Simulation summary

Task: estimate the DFT (PBE) result for CuPt-ordered AlGaAs2.
Answer: G_Hill 40.15 GPa and VRH Young's modulus 99.64 GPa

Task: estimate the MACE-MPA-0 (machine-learned potential) result for SnSi4C5 [#119].
Answer: G_Hill 122.8 GPa, VRH Young's modulus 304.5 GPa, elastic constant C11 404.9 GPa, elastic constant C12 29.42 GPa, elastic constant C13 145.4 GPa and elastic constant C33 306.9 GPa

Task: estimate the DFT (PBEsol) result for Mn2OSe [#115].
Answer: G_Hill 25.70 GPa, VRH Young's modulus 69.57 GPa and maximum spin magnetic moment on a single atom 3.250 μB

Task: estimate the PET-OMat-S (machine-learned potential) result for AlNb [#123] (with the lattice vectors of AlMn).
Answer: G_Hill 109.6 GPa, VRH Young's modulus 297.3 GPa, elastic constant C11 508.2 GPa, elastic constant C12 271.0 GPa, elastic constant C13 277.6 GPa and elastic constant C33 434.2 GPa

Q: What does DFT (PBEsol) give for SnSi3 [P-4m2] (on the lattice of GeSi3)?
A: The G_Hill is 41.94 GPa, the VRH Young's modulus is 112.3 GPa, the elastic constant C11 is 184.3 GPa, the elastic constant C12 is 71.80 GPa, the elastic constant C13 is 95.39 GPa and the elastic constant C33 is 154.8 GPa.

Task: estimate the SevenNet-l3i5 (machine-learned potential) result for tin dioxide [#154].
Answer: G_Hill 6.94 GPa, VRH Young's modulus 18.10 GPa, elastic constant C11 22.04 GPa, elastic constant C12 10.86 GPa, elastic constant C13 8.98 GPa and elastic constant C33 39.05 GPa
In experiments on SnO2 (P42/mnm), the Young's modulus is 262 GPa (single crystal, Voigt-Reuss-Hill average of ultrasonic elastic constants). In experiments on SnO2 (rutile, P42/mnm), the shear modulus is 101.8 GPa.

Task: estimate the DFT (PBEsol) result for HgTe [F-43m].
Answer: G_Hill 13.92 GPa, VRH Young's modulus 37.59 GPa, elastic constant C11 52.23 GPa, elastic constant C12 36.73 GPa, elastic constant C44 20.59 GPa and polycrystalline Poisson's ratio ν (Hill average) 0.350
As measured, it has a shear modulus of 14.7 GPa, a Young's modulus of 39.4 GPa (290 K, Hill average from single-crystal stiffnesses), a C11 of 53.6 GPa (cubic), a C12 of 38.1 GPa (zincblende, 290 K), a C44 of 21.1 GPa (single crystal) and a Poisson's ratio of 0.35 (290 K, Hill average from single-crystal stiffnesses).

Task: estimate the DFT-LDA result for TlGaSeTe [#160].
Answer: G_Hill 17.23 GPa, VRH Young's modulus 43.63 GPa, elastic constant C11 70.18 GPa, elastic constant C12 22.49 GPa, elastic constant C13 16.44 GPa and elastic constant C33 40.37 GPa

Q: What does MACE-MPA-0 (machine-learned potential) give for HfSnS4 [#74]?
A: The G_Hill is 23.74 GPa and the VRH Young's modulus is 60.03 GPa.

Q: What does GFN1-xTB (tight binding) give for zinc blende indium nitride?
A: The G_Hill is 30.68 GPa, the VRH Young's modulus is 81.32 GPa, the energy difference ΔE with respect to the wurtzite phase is -9.37 meV/atom, the polycrystalline Poisson's ratio ν (Hill average) is 0.325, the empirical-model Hv is 4.633 GPa and the aggregate compressional wave velocity VP is 4.392 km/s.
In experiments on InN (wurtzite, P63mc), the Knoop hardness is 1140 kgf/mm².

Q: What does DFT (PBEsol) give for Bi4AsO4I [#12]?
A: The G_Hill is 37.43 GPa, the VRH Young's modulus is 93.74 GPa, the polycrystalline Poisson's ratio ν (Hill average) is 0.252, the aggregate compressional wave velocity VP is 3.473 km/s, the transverse wave speed cT in a polycrystalline solid is 1.999 km/s and the ΘD (elastic) is 245.4 K.

Q: What does DFT (PBEsol) give for BaCd2P2 [#164]?
A: The G_Hill is 36.08 GPa, the VRH Young's modulus is 89.95 GPa, the elastic constant C11 is 113.8 GPa, the elastic constant C12 is 33.96 GPa and the elastic constant C13 is 34.03 GPa.

Q: What does DFT (PBEsol) give for zinc-blende CdSe [F-43m]?
A: The G_Hill is 15.45 GPa, the VRH Young's modulus is 42.20 GPa, the elastic constant C11 is 64.01 GPa, the elastic constant C12 is 46.48 GPa and the elastic constant C44 is 22.57 GPa.
As measured, CdSe (F-43m) has a Young's modulus of 53 GPa (film, on GaSb (211)B substrate, nanoindentation). As measured, CdSe (P63mc) has a shear modulus of 15.3 GPa.

Task: estimate the MACE-MPA-0 (machine-learned potential) result for Pd4SiGe3 [#107].
Answer: G_Hill 33.33 GPa, VRH Young's modulus 90.94 GPa, elastic constant C11 172.9 GPa, elastic constant C12 57.56 GPa, elastic constant C13 81.19 GPa and elastic constant C33 240.4 GPa

Task: estimate the MACE-MPA-0+D3(BJ) (machine-learned potential) result for In5AlN4P2 [#8].
Answer: G_Hill 34.33 GPa, VRH Young's modulus 92.58 GPa, polycrystalline Poisson's ratio ν (Hill average) 0.348, empirical-model Hv 5.184 GPa, aggregate compressional wave velocity VP 5.053 km/s and transverse wave speed cT in a polycrystalline solid 2.437 km/s

Q: What does PET-OMat-S (machine-learned potential) give for Ni3AuCu2Sn2 [#6]?
A: The G_Hill is 33.29 GPa, the VRH Young's modulus is 92.30 GPa, the polycrystalline Poisson's ratio ν (Hill average) is 0.386, the aggregate compressional wave velocity VP is 4.113 km/s, the transverse wave speed cT in a polycrystalline solid is 1.771 km/s and the ΘD (elastic) is 244.7 K.

Q: What does MACE-MPA-0 (machine-learned potential) give for YSc2InN4 [#10]?
A: The G_Hill is 121.4 GPa, the VRH Young's modulus is 295.4 GPa, the polycrystalline Poisson's ratio ν (Hill average) is 0.216, the aggregate compressional wave velocity VP is 7.638 km/s, the transverse wave speed cT in a polycrystalline solid is 4.594 km/s and the ΘD (elastic) is 649.8 K.

Task: estimate the MACE-MPA-0 (machine-learned potential) result for Al2NP [P3m1].
Answer: G_Hill 54.37 GPa, VRH Young's modulus 141.4 GPa, elastic constant C11 175.1 GPa, elastic constant C12 84.07 GPa, elastic constant C13 74.48 GPa and elastic constant C33 255.9 GPa

Task: estimate the SevenNet-l3i5 (machine-learned potential) result for Ga6AlP2As5 [#8].
Answer: G_Hill 32.89 GPa, VRH Young's modulus 84.37 GPa, polycrystalline Poisson's ratio ν (Hill average) 0.282, empirical-model Hv 4.967 GPa, aggregate compressional wave velocity VP 4.862 km/s and transverse wave speed cT in a polycrystalline solid 2.677 km/s

Task: estimate the PET-OMat-S (machine-learned potential) result for GeSe2 [I-42d].
Answer: G_Hill 10.20 GPa, VRH Young's modulus 24.61 GPa, elastic constant C11 27.42 GPa, elastic constant C12 -1.34 GPa, elastic constant C13 14.41 GPa and elastic constant C33 25.85 GPa
Experimentally, GeSe2 (amorphous) has a shear modulus of 11 GPa and a Young's modulus of 27.5 GPa.

Task: estimate the DFT (PBE) result for B20 RuGe.
Answer: G_Hill 78.37 GPa, VRH Young's modulus 204.2 GPa, elastic constant C11 235.6 GPa, elastic constant C12 141.3 GPa and elastic constant C44 110.2 GPa

Q: What does SevenNet-l3i5 (machine-learned potential) give for AgCu2Al2 [#160]?
A: The G_Hill is 33.42 GPa, the VRH Young's modulus is 91.36 GPa, the elastic constant C11 is 152.8 GPa, the elastic constant C12 is 87.20 GPa, the elastic constant C13 is 93.12 GPa and the elastic constant C33 is 182.5 GPa.

Task: estimate the SevenNet-0 (machine-learned potential) result for Al3GaH12 [#166].
Answer: G_Hill 20.45 GPa, VRH Young's modulus 48.62 GPa, elastic constant C11 56.81 GPa, elastic constant C12 12.48 GPa, elastic constant C13 9.36 GPa and elastic constant C33 58.21 GPa

Q: What does non-SCC DFTB (tight binding) give for beta-Si3N4 [P63/m] (started as P63)?
A: The G_Hill is 106.3 GPa, the VRH Young's modulus is 286.6 GPa, the elastic constant C11 is 457.5 GPa, the elastic constant C12 is 275.2 GPa, the elastic constant C13 is 188.5 GPa and the elastic constant C33 is 622.9 GPa.
Experiment gives it a shear modulus of 120 GPa (ceramic, 298 K, hot-pressed with MgO sintering aid), a Young's modulus of 303 GPa (ceramic, 300 to 1260 K, hot-pressed, mean over range), a C11 of 438 GPa (β, ceramic, single-crystal constants from X-ray elastic constants via Kröner model, gas-pressure sintered, X-ray diffraction sin²ψ), a C12 of 195 GPa (β, single crystal), a C13 of 127 GPa (β, single crystal) and a C33 of 574 GPa (β, single crystal).

Task: estimate the PET-MAD-S 1.6+D3(BJ) (machine-learned potential) result for Br2Cl3F3 [#8].
Answer: G_Hill 8.48 GPa, VRH Young's modulus 21.36 GPa and polycrystalline Poisson's ratio ν (Hill average) 0.259

Q: What does DFT (PBE) give for sodium lanthanum titanate [#123]?
A: The G_Hill is 92.39 GPa, the VRH Young's modulus is 236.2 GPa, the elastic constant C11 is 317.1 GPa, the elastic constant C12 is 87.45 GPa and the elastic constant C13 is 119.8 GPa.

Task: estimate the PET-OMat-S (machine-learned potential) result for MoAg [Cmmm].
Answer: G_Hill 45.39 GPa, VRH Young's modulus 124.6 GPa, polycrystalline Poisson's ratio ν (Hill average) 0.372, aggregate compressional wave velocity VP 4.643 km/s, transverse wave speed cT in a polycrystalline solid 2.095 km/s and ΘD (elastic) 277.0 K

Task: estimate the DFT-LDA result for 6R-calcium digermanide [#166].
Answer: G_Hill 37.50 GPa, VRH Young's modulus 92.50 GPa, elastic constant C11 112.8 GPa, elastic constant C12 38.55 GPa, elastic constant C13 33.27 GPa and elastic constant C33 88.69 GPa

Q: What does MACE-MPA-0 (machine-learned potential) give for Mg2CdZn5O8 [#8]?
A: The G_Hill is 34.79 GPa, the VRH Young's modulus is 94.87 GPa, the polycrystalline Poisson's ratio ν (Hill average) is 0.364, the aggregate compressional wave velocity VP is 5.712 km/s, the transverse wave speed cT in a polycrystalline solid is 2.644 km/s and the ΘD (elastic) is 378.6 K.

Task: estimate the MACE-MPA-0 (machine-learned potential) result for ilmenite-type NaNbO3 [R-3].
Answer: G_Hill 35.60 GPa, VRH Young's modulus 90.95 GPa, elastic constant C11 169.3 GPa, elastic constant C12 75.19 GPa, elastic constant C13 21.59 GPa and elastic constant C33 89.80 GPa

Q: What does PET-OMat-S (machine-learned potential) give for PdAg3Au2Sn2 [#6]?
A: The G_Hill is 18.83 GPa and the VRH Young's modulus is 52.77 GPa.

Task: estimate the SevenNet-l3i5 (machine-learned potential) result for Ga2AlN3 [#119].
Answer: G_Hill 96.71 GPa, VRH Young's modulus 245.6 GPa, elastic constant C11 340.7 GPa, elastic constant C12 50.05 GPa, elastic constant C13 142.6 GPa and elastic constant C33 245.8 GPa